Crystal  Space group  Functional  Result  experiment
Cu₄O₃  I4₁/amd  vdW-DF2  theoretical band gap 0.07 eV  Cu4O3 (I41/amd): band gap = 1.34 eV (film, UV-visible transmission)
rocksalt HLi  -  PBE+D3  frequency of the q = 0 transverse optical mode 682 cm^-1  zone-centre TO phonon = 587 cm⁻¹ (7Li isotope, infrared reflectivity)
CoPS₃  C2/m  vdW-DF3-opt2  spin magnetic moment of Co 0.00 μB  ordered moment = 3.4 μB (monoclinic layered van der Waals, for Co, neutron diffraction)
double perovskite Ba₂O₆TaYb  -  PBE+D3  a 8.416 Å  a = 8.39 Å (diffraction)